Formula, Symmetry, System, Method, Remark, Mean atomic volume [Å3/atom], expt.
In2B3N4As, Imm2, -, r²SCAN+D3(BJ), -, 11, -
CuBiTe (copper bismuth telluride), C2/c, -, HSE12, -, 27, -
PbHg3Te4 (lead mercury telluride), R3m, -, PBEsol, -, 37, -
Hg4STe3, P3m1, -, PET-OMat-S (machine-learned potential), -, 34, -
Mn-Rh-Co-Al compound MnRhCoAl, F-43m, -, r2SCAN, -, 13, -
CSi5, C222, -, r2SCAN, -, 16, -
Nd2FeRhO6, P4/mmm, -, PET-OMat-S (machine-learned potential), -, 12, -
C6N4, P21/c, -, rVV10, -, 15, -
NaAlAsH, P63mc, -, r2SCAN, -, 19, -
Fe-Mn-Pd compound Fe2MnPd, Fm-3m, under 5 GPa pressure, r2SCAN, doubtful, 13, -
In2AuSb (indium gold antimonide), Amm2, -, PET-OMat-S (machine-learned potential), doubtful: it relaxed to a cell whose proportions differ from the given one's by over 8%, 29, -
Ir-Pt-Ni compound Ir3Pt2Ni, C2/m, -, HSE06, -, 14, -
Rh, -, -, PET-OMat-S (machine-learned potential), -, 14, volume = 13.75 Å³/atom (diffraction)
Si7C6Ge, R3m, -, rev-vdW-DF2, -, 12, -
SrCuSe2 (strontium copper selenide), Cmcm, +1.2% biaxial strain parallel to (001), SevenNet-l3i5 (machine-learned potential), -, 27, -
GdAgOSe, P4/nmm, -, PET-OMat-S+D3(BJ) (machine-learned potential), -, 18, -
Co-Pd-Cu compound CoPd2Cu4, R3m, -, MACE-MPA-0 (machine-learned potential), -, 13, -
Ba-Hg compound BaHg2, Imma, -, SOGGA, -, 29, -
SnGeSi2O8, P3, -, PBEsol, -, 18, -
Li2PtH6, Fm-3m, +2% uniaxial strain along [110], LDA, -, 8, -
KIF6, R-3m, -, PBEsol, -, 18, -
CuIn4AlO8 (copper indium aluminum oxide), F-43m, -, MACE-MPA-0 (machine-learned potential), -, 13, -
Sr2BiSbO6, R-3, -, HSE06, -, 15, -
AuPbBi, P3m1, +2% biaxial strain in the (0001) plane, rSCAN, -, 30, -
Zn5SeTe4, I-4, -, PBEsol, -, 27, -
FeNi9Zn2, P4/mmm, -, PET-OMat-S (machine-learned potential), -, 11, -
TaTiNbW4Cr, Cm, -, r2SCAN, -, 16, -
In2Ga2N3As, P3m1, -, PET-OMAD-S (machine-learned potential), -, 16, -
Ba2Mg6GaSi2 (barium magnesium gallium silicide), Cm, -, SevenNet-l3i5 (machine-learned potential), -, 27, -
HfNbCPb, P-3m1, -, SOGGA, -, 17, -
Pb4Sn3Te7 (lead tin telluride), R3m, -, r2SCAN, -, 34, -
Hf4SnBN4, I4/m, -, MACE-MPA-0 (machine-learned potential), -, 13, -